Computed values

Crystal & Space group & System & Functional & Remark & Result & experiment \\
\hline
ordered Mg0.5Zn0.5O & P4/mmm & - & r2SCAN0 & - & computed min. direct gap 5.914 eV & Mg0.5Zn0.5O (alloy, P63mc): band gap = 4.5 eV (film) \\
Pb4Se2STe & Pm & - & PET-OMat-S (machine-learned potential) & - & formation energy from the elements -0.43 eV per atom & - \\
Hf2CrMn3 & R-3m & - & r2SCAN+rVV10 & doubtful: it includes the strain energy of another functional's geometry & formation energy from the elements -0.19 eV per atom & - \\
ordered Cs0.5Li0.5H & R3m & - & MACE-MPA-0 (machine-learned potential) & - & lowest optical-branch frequency at the BZ center (negative for an imaginary mode) -43.70 cm^-1 & - \\
AuSi2P3 & Imm2 & - & PET-OMat-S+D3(BJ) (machine-learned potential) & - & B_0 102 GPa & - \\
AuBrCl & P2_1/m & - & r2SCAN+D3(BJ) & - & B_0 19 GPa & - \\
LiIrTe2 & P-3m1 & +2.25% shear deformation between [11-20] and [1-100] & BEEF-vdW & - & computed bandgap energy 0.00 eV & - \\
Y2CuNi & P4/mmm & - & HSE12 & - & computed bandgap energy 0.00 eV & - \\
FrLi3S2 & P-3m1 & - & r²SCAN & - & electron band mass 0.41 m0 & - \\
AgF & P63/mmc & - & vdW-DF3-opt1 & - & average DOS within approximately ±0.2 eV of the Fermi level 0.338 states/eV per atom; Fermi velocity averaged over the Fermi surface 1.344 10⁵ m/s & - \\
Zn3Se2Te & P3m1 & - & PBEsol & - & hole effective mass m_h* harmonically averaged over directions 0.201 m0; Voigt–Reuss–Hill shear modulus 26.66 GPa; Hill-averaged Young's modulus 69.51 GPa; C11 100.5 GPa; C12 40.58 GPa & - \\
CaAlLaAg & P4mm & - & r2SCAN+SOC & - & formation energy from the elements -0.29 eV per atom & - \\
InGaAl2P4 & Amm2 & - & PET-MAD-S 1.6 (machine-learned potential) & - & formation energy from the elements -0.57 eV per atom & - \\
Hf2SnS3Se3 & P3m1 & - & WC & - & computed bandgap energy 0.18 eV & - \\
KLiSe & P4/nmm & - & PBE0@PBE & - & computed min. direct gap 4.338 eV & - \\
Ru2PtAl3 & Cmmm & at 1.5 gigapascals & PBEsol & - & average DOS within approximately ±0.2 eV of the Fermi level 0.269 states/eV per atom & - \\
GaPV2O8 & C2/m & - & rVV10 & - & average DOS within approximately ±0.4 eV of the Fermi level 0.380 states/eV per atom; spin polarisation in the vicinity of the Fermi level 91.64 %; largest atomic spin magnetic moment 0.876 Bohr magnetons & - \\
SrMg2As2O8 & R-3 & - & PBEsol & - & formation energy from the elements -2.16 eV per atom & - \\
NbPt2 & Immm & - & BLYP & - & average DOS within approximately ±0.2 eV of the Fermi level 0.640 states/eV per atom; Fermi velocity averaged over the Fermi surface 5.576 10⁵ m/s & - \\
InGaBi2S2 & Cm & +1.12% shear deformation between [001] and [010] & r2SCAN+D3(BJ) & without LO-TO splitting & highest phonon wavenumber at q = 0 (without LO–TO splitting) 293 cm^-1 & - \\
Au2CdSiSe2STe & Cm & - & PBEsol & - & Voigt–Reuss–Hill shear modulus 14.15 GPa; Hill-averaged Young's modulus 37.48 GPa; max. Γ phonon freq. (computed cell) 487.8 cm^-1; Au2CdSiS3Te–Au2CdSiSe3Te mixing energy (Cm endmembers as reference) 1.029 meV atom⁻¹; Poisson's ratio from the Hill-averaged bulk and shear moduli 0.324; polycrystalline longitudinal elastic wave velocity v_l 2.742 km s⁻¹ & - \\
Ca5Bi2O2 & P4/mmm & - & MACE-MPA-0 (machine-learned potential) & - & atomic volume 25.1 Å³ per atom & - \\
Ga2BP3 & I-4m2 & - & HSE06 & - & computed bandgap energy 1.45 eV & - \\
Ba2NiSbO6 & Fm-3m & - & BLYP & - & atomic volume 14.1 Å³ per atom & - \\
Rb2Cs2HgP2 & R-3m & - & r²SCAN & - & atomic volume 42.8 Å³ per atom & - \\
TiAu4Al3 & P4/mmm & - & HSE06 & - & computed bandgap energy 0.00 eV & - \\
KInMo2O8 & P-3m1 & - & PBEsol & - & B_0 31 GPa & - \\
CaMnRhP2 & I-4m2 & - & MACE-MPA-0 (machine-learned potential) & without LO-TO splitting & highest phonon wavenumber at q = 0 (without LO–TO splitting) 320 cm^-1 & - \\
B5PAs2Sb2 & Imm2 & - & PBEsol & - & atomic volume 14.7 Å³ per atom & - \\
NiAs-type BeTe & - & - & HSE12 & - & computed bandgap energy 0.00 eV & BeTe (zincblende, F-43m): band gap = 2.7 eV \\
Al2SSe2 & I4_1md & - & LDA & - & formation energy from the elements -0.88 eV per atom & - \\
M-YTaO4 & C2/c & [100] axis strained uniaxially by +1% & HSE06 & - & computed bandgap energy 5.77 eV & unstrained YTaO4 (C2/c): band gap = 5.0 eV (transmittance) \\